At the DFT (r2SCAN) level, Ag3SbI2F6 in C2/m shows a CBM effective mass of 0.42 mₑ.
At the DFT (r2SCAN) level, Sn-119 Mossbauer data on Sr2Cu4GaSn3 in P-4m2, #115 shows a mean IS (vs. CaSnO3 or SnO2) of 1.87 mm/s.
At the DFT (r2SCAN) level, CeIr3 in P63/mmc, #194 shows a mean atomic volume of 18 A^3/atom. Experimentally, CeIr3 (R-3m) has a volume of 17.65 Å³/atom (diffraction).
At the r2SCAN+rVV10 level, GaSe in C2/m, #12 shows an electron effective mass along [010] of 0.22 mₑ, an electron effective mass in a direction tilted 4 degrees from the perpendicular to the ab plane of 0.35 mₑ and an electron effective mass along a direction 4° from [100] of 0.43 mₑ. In the lab, GaSe (phase not stated) shows an electron mass of 0.5 m_e (in the basal plane, indirect-gap conduction band minimum).
According to r2SCAN+rVV10, C12H12Cl6Cu2Zr in P21/m, #11 has a Bader partial charge averaged over Zr sites of 2.41 e, a Bader partial charge averaged over Cu sites of 0.70 e, a Bader partial charge averaged over C sites of -0.07 e, a Bader partial charge averaged over H sites of 0.07 e and a Bader partial charge averaged over Cl sites of -0.64 e.
According to DFT (r2SCAN), RbYMo2O8 in P-3m1, #164 has a rubidium 4p occupation number per atom of 6.0, a normalized first moment of the occupied Rb 4p projected density of states about the VBM of -7.93 eV, an yttrium 4d occupation number per atom of 1.1, a normalized first moment of the occupied Y 4d projected density of states about the VBM of -2.37 eV, a molybdenum 4d occupation number per atom of 3.4 and a normalized first moment of the occupied Mo 4d projected density of states about the VBM of -3.21 eV.
At the DFT (r2SCAN) level, In4GaSn5 in Cmmm, #65 shows a reflectivity at 450 nm of 87 %, a reflectivity at 550 nm of 86 %, a reflectivity at 633 nm of 85 % and a reflectivity at 650 nm of 85 %.
According to DFT (r2SCAN), TaNbB in Cmcm, #63 has a DOS at the Fermi level (SOC included) of 0.51 per eV per atom and a cohesive energy per atom with spin-orbit coupling (SOC) of 7.26 eV/atom.
At the DFT (r2SCAN) level, Mn2Fe4GeSi in P-4m2, #115 shows a distance between nearest iron atoms of 2.49 Å, a shortest Fe–Si distance of 2.49 Å, a shortest Mn–Fe distance of 2.50 Å and a shortest Mn–Ge distance of 2.55 Å.
According to r2SCAN+U, KNaWF6 in P-31c has an E_form of -2.9 eV/atom.
At the r2SCAN+rVV10 level, La4As2N2Se in C2/m shows a real part of the dielectric function at 633 nm of 10 and an imaginary dielectric function ε_2(633 nm) of 2.8.
According to r2SCAN+U, Cr3B7O13Cl in F-43c, #219 has a Pugh's ductility index (B/G) of 1.67, a longitudinal speed of sound of 9.31 km s⁻¹, a shear wave velocity of 5.37 km s⁻¹, an average sound speed v_avg of 5.97 km s⁻¹, a Debye temperature θ_D of 846 K and a κ_ph,min of 2.5 W/(m K).
At the r2SCAN+rVV10 level, C11H15ClN2O2 in P21/m shows an energy above the convex hull of 282 meV per atom, a cohesive energy per atom of 4.55 eV/atom and a ρ_calc of 1.48 g/cm3.
According to DFT (r2SCAN), Ni3PdSi4 in Pmm2, #25 has a C44 of 115 GPa, a C55 of 120 GPa and a C66 of 118 GPa.
At the DFT (r2SCAN) level, Ba2Ni3CuSi2 in P3m1, #156 shows a real part of the dielectric function at 633 nm of -2.1 and an imaginary dielectric function ε_2(633 nm) of 12.
According to r2SCAN+rVV10, SnGe3S4 in Pm, #6 has an E_form of -0.3 eV/atom.
According to DFT (r2SCAN), Ti5MnIr6 in Immm, #71 has a titanium 3d occupation number per atom of 2.8, a centroid of the occupied Ti 3d PDOS (E_F = 0) of -3.09 eV, a manganese 3d occupation number per atom of 5.5, a centroid of the occupied Mn 3d PDOS (E_F = 0) of -3.14 eV, an iridium 5d occupation number per atom of 8.0 and a centroid of the occupied Ir 5d PDOS (E_F = 0) of -3.67 eV.
At the DFT (r2SCAN) level, La3PtSn3 in C2/m, #12 shows a worst-axis ρ_0λ of 68.4 ×10⁻¹⁶ Ω m² and a degree of spin polarization of the current of 3 %.
At the DFT (r2SCAN) level, Hf2PtCu in P21/m shows a DOS at E_F of 0.57 per eV per atom.
According to r2SCAN+rVV10, K5IBr4 in I4/mmm, #139 has a Bader partial charge averaged over K sites of 0.84 e, a Bader partial charge averaged over I sites of -0.80 e and a Bader partial charge averaged over Br sites of -0.84 e.
According to DFT (r2SCAN), Mg2InSn3 in P4/mmm, #123 has a tin 5p occupation number per atom of 3.0 and a centroid of the occupied Sn 5p PDOS (E_F = 0) of -3.02 eV.
At the DFT (r2SCAN) level, Ca6IrZn2 in P21/c shows a DOS at E_F of 0.64 per eV per atom.
At the DFT (r2SCAN) level, ThGaAl in P-6m2 shows a mean atoms-in-molecules (AIM) basin volume for Th of 25.6 Å³, a mean atoms-in-molecules (AIM) basin volume for Ga of 27.9 Å³ and a mean atoms-in-molecules (AIM) basin volume for Al of 14.7 Å³.
At the DFT (r2SCAN) level, Dion–Jacobson CsBa2Nb3O10 shows an E_form of -3.1 eV/atom.